PET-OMAD-S (machine-learned potential) run on BiGaS3 (R3c, no. 161), pressurized to 0.5 GPa finished: elastic modulus C11 = 96.46 GPa, elastic modulus C12 = 74.20 GPa, elastic modulus C13 = 32.11 GPa, elastic modulus C33 = 86.59 GPa, elastic modulus C44 = 5.41 GPa
GLLB-SC run on ordered Ge0.8125Si0.1875 (Cm, no. 8), uniaxial [010] strain of -1.5%, laterally clamped finished: computed minimum vertical band gap = 0.395 eV
DFT (LDA) run on Co3Ni4Ge4 (P3m1), +1% biaxial strain in the (11-20) plane finished: density of states N(E) averaged over approximately E_F ± 0.4 eV = 0.852 states/eV per atom
MACE-MPA-0 (machine-learned potential) run on NbRu3O8 (R-3), -3.6% uniaxial strain along [1-100], other dimensions held finished: strain-induced change in total energy = 17.56 meV per atom, applied uniaxial stress (σ > 0 for tension) = -15.56 GPa
DFT-PBE run on GeSi5C6 (P3m1, no. 156), with the lattice vectors of SnSi5C6 finished: reciprocal of the direction-averaged inverse hole effective mass = 0.578 m_e
GFN1-xTB (tight binding) run on ordered WTiS3.5Se0.5 (Cm, no. 8) (remark: without LO-TO splitting) finished: ω_max(Γ) = 400 cm^-1
RPBE run on ordered ZrSSe0.5Te0.5, 2D sheet, with the lattice vectors of Mo2S2SeTe (remark: doubtful) finished: vacuum work function = 4.53 eV
PET-OMAD-S (machine-learned potential) run on Al3PAsSb (P3m1), +2.25% shear strain between [0001] and [11-20] (remark: without LO-TO splitting) finished: ω_max(Γ) = 415 cm^-1
DFT-PBE run on rock-salt HfC (Fm-3m) finished: bulk modulus K = 238 GPa; vs experiment: bulk modulus = 241 GPa (298 K)
DFT-PBE run on β-MnB finished: density of states N(E) averaged over approximately E_F ± 0.2 eV = 0.496 states/eV per atom, electron spin polarization in an energy window around E_F = 27.66 %, max. atomic spin moment m_s = 1.938 Bohr magnetons
DFT-PBEsol run on Li2MnCl4 (Fmmm) (remark: doubtful) finished: average electron effective mass = 7.23 m_e
DFT-PBEsol run on ZrN (P63/mmc, no. 194), [0001] axis strained uniaxially by -0.5% finished: atomic volume = 12.2 Å^3/atom; vs experiment: unstrained ZrN (Fm-3m): volume = 11.99 Å³/atom (diffraction)
rev-vdW-DF2 run on Nb3Co3SnGeSi2 (Pm, no. 6), [100] axis strained uniaxially by +2% finished: computed E_gap = 0.00 eV
DFT-r2SCAN run on AgPd2Sb (R-3m, no. 166), pressurized to 4.5 GPa finished: lattice constant a = 4.548 Å, cell parameter along the c axis = 22.65 Å, density = 10.86 g cm⁻³, average nearest-neighbor distance ⟨d_NN⟩ = 2.728 Å, mean radius of the first coordination shell around the palladium site = 2.879 Å
rSCAN run on PtPdAu2 (P2/m, no. 10) (remark: doubtful) finished: density of states N(E) averaged over approximately E_F ± 0.4 eV = 0.572 states/eV per atom
DFT-PBE run on Ta2RhCoAl4 (R-3m, no. 166), pressurized to 12 GPa finished: density of states N(E) averaged over approximately E_F ± 0.2 eV = 0.678 states/eV per atom, electron spin polarization in an energy window around E_F = 10.71 %, max. atomic spin moment m_s = 1.061 Bohr magnetons